{"formula": "trigonal TaSi2", "sg": "P3_212, #153", "case": "tungsten at the silicon position, 1 out of 18", "xc": "LDA", "density of electronic states g(E) within roughly 0.4 eV on either side of the Fermi level [states/eV per atom]": 0.346}
{"formula": "alpha-UO3", "sg": "P-3m1", "xc": "HISS+SOC", "computed energy gap [eV]": 3.29, "measured": "UO3 (P-3m1): band gap = 2.26 eV (film, UV-vis spectroscopy)"}
{"formula": "orthorhombic Mg8Pt2Bi3", "sg": "Cmmm, #65", "case": "(110) surface, 15.3 Å thick film", "xc": "PET-OMat-S (machine-learned potential)", "surface energy per unit area [J/m²]": 0.55}
{"formula": "trigonal RuAgCu2", "sg": "P3m1, #156", "xc": "PBEsol", "E_form [eV per atom]": 0.29}